Computed values

When Ag3AlF8 [P1] is calculated with HSE06, the calculated least direct gap is 0.58 eV.
We ran HSE06 on BaZnSiS4 [Fdd2] and found that its calculated least direct gap is 4.26 eV and its calculated band gap with spin-orbit coupling is 4.14 eV.
When trigonal Sr3VSi2O8 [No. 164] is calculated with HSE06, the calculated least direct gap is 3.75 eV.
When monoclinic Ra6Te5S [No. 12] is calculated with r2SCAN+rVV10, the calculated least direct gap is 2.35 eV and the calculated band gap with spin-orbit coupling is 1.90 eV.
When triclinic C5H13KN2O9P2 [No. 2] is calculated with r2SCAN+rVV10, the calculated least direct gap is 4.30 eV.
We ran HSE06 on monoclinic Sr3CoNb2O9 [No. 12] and found that its calculated least direct gap is 3.19 eV.
When monoclinic tridymite (SiO2) [Cc] is calculated with HSE06, the calculated least direct gap is 7.52 eV and the calculated band gap with spin-orbit coupling is 7.52 eV. Experiment gives SiO2 (P42/mnm) an optical gap of 8.75 eV (single crystal, 290 K, optical absorption threshold). Experiment gives SiO2 (amorphous, fused silica) a band gap of 9.0 eV (298 K).
When orthorhombic Na2PbZnF8 [No. 65] is calculated with HSE06, the calculated least direct gap is 4.48 eV, the calculated band gap with spin-orbit coupling is 4.24 eV and the calculated least direct gap with spin-orbit coupling is 4.50 eV.
We ran HSE06 on monoclinic BaWF7 [No. 11] and found that its calculated least direct gap is 1.89 eV.
When tetragonal Cu2HgSiS4 [No. 121] is calculated with HSE06, the calculated least direct gap is 1.56 eV, the calculated band gap with spin-orbit coupling is 1.55 eV and the calculated least direct gap with spin-orbit coupling is 1.55 eV.
When C12H14O5S [P-1] is calculated with r2SCAN+rVV10, the calculated least direct gap is 4.85 eV.
When Na2ZnGe2S6 [Cc] is calculated with HSE06, the calculated least direct gap is 3.49 eV and the calculated band gap with spin-orbit coupling is 3.49 eV. Measurements on Na2ZnGe2S6 (Cc) find a band gap of 3.25 eV.
We ran HSE06 on trigonal CaBiSbO6 [No. 163] and found that its calculated least direct gap is 3.42 eV, its calculated band gap with spin-orbit coupling is 3.30 eV and its calculated least direct gap with spin-orbit coupling is 3.45 eV.
We ran HSE06 on Tb2Ru2O7 pyrochlore (remark: 4f levels left out) and found that its calculated least direct gap is 1.78 eV.
We ran r2SCAN+rVV10 on Sr2CaUP4 [P2/m] and found that its calculated least direct gap is 0.24 eV and its calculated band gap with spin-orbit coupling is 0.00 eV.
When monoclinic Sb3TeCl7 [No. 8] is calculated with r2SCAN+rVV10, the calculated least direct gap is 2.32 eV and the calculated band gap with spin-orbit coupling is 2.04 eV.
We ran HSE06 on BaGd2Sc2O7 [P42/mnm] and found that its calculated least direct gap is 5.35 eV.
When trigonal LuAgTe2 [No. 164] is calculated with HSE06, the calculated least direct gap is 2.00 eV, the calculated band gap with spin-orbit coupling is 0.92 eV and the calculated least direct gap with spin-orbit coupling is 1.80 eV.
We ran GW (G0W0@r2SCAN) on tetragonal Sr2TcO4 [No. 139] and found that its calculated least direct gap is 2.55 eV, its calculated band gap with spin-orbit coupling is 2.12 eV, its quasiparticle weight at valence top is 0.73 and its quasiparticle weight at conduction bottom is 0.72.
When orthorhombic CsLa2CuTeS3 [No. 63] is calculated with r2SCAN+rVV10, the calculated least direct gap is 1.55 eV and the calculated band gap with spin-orbit coupling is 1.51 eV.
When monoclinic Rb2NaAsBr6 [No. 14] is calculated with HSE06, the calculated least direct gap is 3.64 eV and the calculated band gap with spin-orbit coupling is 3.37 eV.
We ran HSE06 on triclinic CrVO3 [No. 1] and found that its calculated least direct gap is 2.58 eV.
When monoclinic Na2MnFeO4 [No. 10] is calculated with HSE06, the calculated least direct gap is 1.81 eV.
We ran r2SCAN+rVV10 on monoclinic Cs2Ge3Cl8 [No. 12] and found that its calculated least direct gap is 3.04 eV.
We ran HSE06 on orthorhombic RbGdBeS3 [No. 63] and found that its calculated least direct gap is 3.61 eV.
When monoclinic La2CuPtO6 [No. 12] is calculated with r2SCAN+U, the calculated least direct gap is 1.38 eV and the calculated band gap with spin-orbit coupling is 1.21 eV.
When monoclinic CsAgYCl5 [No. 15] is calculated with HSE06, the calculated least direct gap is 4.80 eV and the calculated band gap with spin-orbit coupling is 4.77 eV.
We ran HSE06 on tetragonal MgGaAlO4 [No. 91] and found that its calculated least direct gap is 5.87 eV and its calculated band gap with spin-orbit coupling is 5.87 eV.
We ran HSE06 on LiHgRhF6 [P-31c] and found that its calculated least direct gap is 3.59 eV, its calculated band gap with spin-orbit coupling is 3.50 eV and its calculated least direct gap with spin-orbit coupling is 3.50 eV.
When C10H10N4O8U [P-1] is calculated with HSE06, the calculated least direct gap is 4.06 eV, the calculated band gap with spin-orbit coupling is 3.89 eV and the calculated least direct gap with spin-orbit coupling is 3.90 eV.
We ran HSE06 on monoclinic Cu2F5 [No. 15] and found that its calculated least direct gap is 1.16 eV.
When tetragonal CsNaSb [No. 139] is calculated with HSE06, the calculated least direct gap is 0.58 eV, the calculated band gap with spin-orbit coupling is 0.25 eV and the calculated least direct gap with spin-orbit coupling is 0.36 eV.